Computed values

monoclinic Bi3GaS3Te3 in Pm, +2.4% biaxial strain in the (001) plane
functional: rev-vdW-DF2
energy at which optical absorption first reaches 10 per micrometre: 1.315 eV
reflectance (589 nm): 53.91 %
refractive index n (λ = 589 nm): 5.127
Im(ñ) at 589 nm: 2.637
refractive index n (λ = 193 nm): 1.136
Im(ñ) at 193 nm: 1.348

ramsdellite titanium(IV) oxide
functional: SCAN0
calculated E_gap: 5.20 eV
lab value: TiO2 (anatase, I41/amd): band gap = 3.2 eV (bulk value)

orthorhombic FeMnSn in Pnma, -2.4% biaxial strain in the (001) plane
functional: HSE
net magnetization: 2.13 μB/atom

monoclinic CaO3Sb in C2/m
functional: GGA-PBEsol
m_e*: 0.45 m0

tetragonal AsAu5V in P4/mmm
functional: GGA-PBEsol
remark: not the ground state
lowest Γ-point phonon frequency excluding acoustic modes (imaginary reported as negative): 54.17 cm⁻¹

triclinic C16H22Br6F2N2Pb in P-1
functional: HSE06+D3
calculated min. direct gap: 2.153 eV

SrSe4 in C2/c
functional: r²SCAN
m_e*: 0.28 m0

hexagonal Co3Ni in P6_3/mmc, -2.4% uniaxial strain along [1-100]
functional: r²SCAN
N(E) within ~0.2 eV of E_F: 0.557 states/eV per atom
spin polarization near E_F: -55.85 %
largest on-site spin moment: 1.841 Bohr magnetons

hexagonal chromous sulfide in P6_3/mmc, +2.4% biaxial strain in the (0001) plane
functional: BEEF-vdW
V/N: 15.4 Å³/atom
lab value: unstrained CrS (P63/mmc): volume = 14.81 Å³/atom (diffraction)

cubic Nb3Ru in Pm-3n
functional: GGA-PBEsol
calculated E_gap: 0.00 eV

orthorhombic MgO3V in Cmcm, -3% biaxial strain in the (010) plane, other dimensions held
functional: rSCAN
largest on-site spin moment: 1.010 Bohr magnetons
50th-percentile optical transition energy: 7.490 eV

trigonal NbSSe7Sn3 in P3m1
functional: DFT-LDA
E_f: -0.45 eV atom⁻¹